Calculated properties

compound, symmetry, case, functional, result, experiment
ScCu2InO4, #164, -, MACE-MPA-0 (machine-learned potential), lowest optical phonon at the zone centre (negative if imaginary) 36.12 cm⁻¹, -
CuVSSe, #25, "(001)-plane biaxial strain: +1%, cell clamped out of plane", PBEsol, mean distance to the nearest neighbour 2.307 Å; shortest distance from Se to its first shell of neighbours 2.424 Å; longest distance from Se to its first shell of neighbours 2.437 Å, -
MnFe2Pt4Ni5, #25, uniaxially strained by -1.5% along [100], PBEsol, volume 12.4 Å³/atom, -
Ga3AlO6, R32, R32 order with 50% unlike pairs, PBEsol, volume 9.4 Å³/atom, -
Gd12Co6Sn, #204, -, PBE+U, lattice constant a 9.831 Å, -
ordered ZnS0.5Se0.5, #160, -, GW (G0W0 from PBE), theoretical band gap 2.67 eV, -
Tl3I2Br, #187, -, PET-OMAD-S (machine-learned potential), formation energy -0.74 eV/atom, -
14H-carborundum, -, -, PBE0@PBE, theoretical band gap 3.39 eV, "SiC (6H, P63mc): band gap = 2.9 eV (298 K)"
aluminum orthotantalate, #13, -, SevenNet-0 (machine-learned potential), volume 10.3 Å³/atom, AlTaO4 (C2/m): volume = 11.73 Å³/atom (diffraction)
Mg6SeTe5, P3m1, -, LDA, hole mass (harmonic mean over directions) 0.414 m_e, -
GaBNP, #160, -, PBE+D3(BJ), formation energy -0.49 eV/atom, -
Al2BAs3, #156, -, HSE06, theoretical smallest direct gap 1.016 eV, -